## CsTi2P2 (space group I4/mmm)
SCAN results
calculated electronic band gap: 0.00 eV

## CaZrPd4Bi2 (space group R-3m), +0.5% biaxial strain in the (0001) plane
DFT-PBEsol results
calculated electronic band gap: 0.00 eV

## anatase-type ZrO2 (space group I4_1/amd), uniaxially strained by -0.75% along [001]
GW (G₀W₀@PBEsol) results
calculated electronic band gap: 5.70 eV
lab value: unstrained ZrO2 (P21/c): band gap 5.5 eV

## WMoSe4 (space group P-6m2)
GW (G₀W₀@PBEsol) results
calculated electronic band gap: 1.15 eV
lab value: Mo0.5W0.5Se2 (monolayer, P63/mmc): optical gap 1.65 eV (monolayer, 12 K, photoluminescence)

## Li2NbBiO6 (space group R3), -3% biaxial (0001) strain at constant perpendicular cell length
DFT-PBE results
calculated electronic band gap: 1.78 eV

## HfZrTiSe6, two-dimensional crystal
DFT-PBEsol results
remark: doubtful: the gap is so narrow that the bands may be crossed or inverted
calculated electronic band gap: 0.02 eV

## cotunnite-type CaH2 (space group Pnma), +6.75% shear strain between [001] and [100]
PBE0@PBE results
calculated electronic band gap: 4.77 eV

## Hf3TiO8 (space group I-42m), 16 GPa
DFT-PBEsol results
calculated electronic band gap: 3.47 eV